* monoclinic CsK2RbAu2P2 (Pm, #6), +2% biaxial strain in the (001) plane, other dimensions held: GGA-PBEsol strain energy 3.072 meV per atom, average in-plane stress (σ_xx + σ_yy)/2 (tensile > 0) 0.781 GPa
* orthorhombic TaTi2MoCo2 (Fmm2, #42): GGA-PBEsol resistivity ρ at 300 K 87 uOhm cm
* orthorhombic Zr5Al (Cmmm, #65): PET-MAD-S 1.6 (machine-learned potential) V/N 22 Å3/atom
* rhombohedral KRhF6 (R-3, #148), at 10 GPa: HSE06 hybrid DFT net magnetization 0.2 Bohr magnetons per atom
* CoBr3 (C2/m), on the lattice of IrBr3: r²SCAN+rVV10 nearest-neighbor distance averaged over all atoms 2.421 angstrom, ⟨d_NN⟩ (Co site, 6-fold coordination) 2.423 angstrom
* rhombohedral CaLaSe2 (R-3m, #166): r2SCAN meta-GGA basal-plane resistivity scaling figure of merit (ρ_0λ) 18.67 10⁻¹⁶ Ω m², ρλ along the c-axis 26.73 10⁻¹⁶ Ω m²
* Ba3As3P3N8O6 (P1): MGGAC effective mass of electrons 0.58 m_0
* monoclinic BaCaNi (P21/m, #11), -2% uniaxial strain along [100]: r2SCAN meta-GGA V/N 35 Å3/atom
* γ′-Co4N: AM05 theoretical band gap 0.0 eV
* HgTe (P3221), +2% biaxial strain in the (11-20) plane: TASK theoretical band gap 1.6 eV [measured: unstrained HgTe (F-43m): band gap 0.0 eV (300 K)]
* Mg2ScSn (P4/mmm), +1.2% biaxial strain in the (001) plane: SG4 (remark: without LO-TO splitting) highest optical phonon frequency at Γ 270 cm^-1
* rhombohedral Ag3LuBr6 (R3, #146): rSCAN (remark: doubtful: it includes the strain energy of another functional's geometry) E_f -1.2 eV per atom
* HfRuAl2 (F-43m): GGA-PBEsol lowest zone-center optical phonon frequency (negative if imaginary) 149.4 cm^-1
* tetragonal NbRuSi2 (P4/nmm, #129): PBEsol+SOC near-Fermi-level density of states (DOS, window half-width ≈ 0.2 eV) 0.634 states/eV per atom
* monoclinic Sn2O3 (P21/c, #14): RS-DDH theoretical direct band gap 2.548 eV
* rhombohedral Ca3Sb2S4Te2 (R-3m, #166), -1.5% biaxial strain in the (0001) plane: rVV10 lowest zone-center optical phonon frequency (negative if imaginary) 25.21 cm^-1
* monoclinic BaSrAuO2I (C2/m, #12): r2SCAN meta-GGA average high-frequency dielectric constant 3.865, n_avg (long-wavelength limit, mean over directions) 1.966
* Ga4AlBP6 (P3m1): GGA-PBEsol lowest zone-center optical phonon frequency (negative if imaginary) 52.10 cm^-1
* trigonal Hf2CN4 (P-3m1, #164), -1% uniaxial strain along [0001]: DFT-LDA strain energy 1.104 meV per atom, axial stress under uniaxial loading (tensile positive) -2.828 GPa
* monoclinic Pb2Zn2SSe3 (Pm, #6): GGA-PBEsol lowest zone-center optical phonon frequency (negative if imaginary) 38.70 cm^-1
* cubic K2TiTeO6 (Fm-3m, #225): mBEEF median optical excitation energy 6.067 eV
* tetragonal Sc6CuAuIn4 (I4/mmm, #139), -1.5% biaxial strain in the (001) plane: MACE-MPA-0 (machine-learned potential) (remark: without LO-TO splitting) highest optical phonon frequency at Γ 201 cm^-1
* rhombohedral InAl2CNO (R-3m, #166): MACE-MPA-0 (machine-learned potential) V/N 12 Å3/atom
* tetragonal ReAg8 (I4/mmm, #139): MACE-MPA-0 (machine-learned potential) K_0 97 GPa
* cubic HfRhP (F-43m, #216): SevenNet-l3i5+D3(BJ) (machine-learned potential) lowest zone-center optical phonon frequency (negative if imaginary) 195.5 cm^-1
* Ba2PdH4 (I4/mmm): r2SCAN meta-GGA (remark: without LO-TO splitting) highest optical phonon frequency at Γ 1764 cm^-1
* NiAs-type PtBi (P63/mmc): PET-OMat-S (machine-learned potential) V/N 24 Å3/atom [measured: volume 22.13 Å³/atom (diffraction)]
* tetragonal IrPtCu6 (P4/mmm, #123): GGA-PBEsol V/N 12 Å3/atom
* orthorhombic Pt3HgO6 (Cmmm, #65): r2SCAN meta-GGA calculated density 12.27 g/cm^3, nearest-neighbor distance averaged over all atoms 2.038 angstrom, unit-cell parameter a 7.283 angstrom, length of lattice vector b 10.36 angstrom, lattice constant c 3.165 angstrom, ⟨d_NN⟩ (Hg site, 8-fold coordination) 2.459 angstrom [measured: Pt3HgO6 (phase not stated): density 12.33 g/cm³ (pycnometry)]
* zinc-blende BeS (F-43m), +1% biaxial strain in the (110) plane: HSE06 hybrid DFT lowest zone-center optical phonon frequency (negative if imaginary) 558.8 cm^-1
* Al2B6N5P3 (P3m1): MS2 (remark: doubtful) effective mass of electrons 0.69 m_0
* rhombohedral ordered AlAs0.625Sb0.375 (R3m, #160): PET-OMAD-S (machine-learned potential) K_0 60 GPa